Calculations on M-NdNbO4 with r2SCAN meta-GGA (remark: 4f moments left out) yield a magnetic moment per atom of 0.00 μB/atom.
Calculations on LiMn2AsO6 (No. 146) with r2SCAN+U yield a calculated minimum direct band gap of 0.40 eV.
Experimentally, Sb2O5 (C2/c) has a cohesive energy of 4.2 eV per atom. With AFQMC on cohesion (with the RPA's size correction), we obtain for Sb2O5 (C2/c) an AFQMC cohesive energy of 4.13 eV/atom and a ratio of the correlation contribution to the total cohesive energy of 58 %.
Measurements on ZrNCl (R-3m) find a band gap of 2.5 eV. Calculations on alpha-ZrNCl (Pmmn) with HSE06 hybrid DFT yield a calculated band gap of 2.89 eV.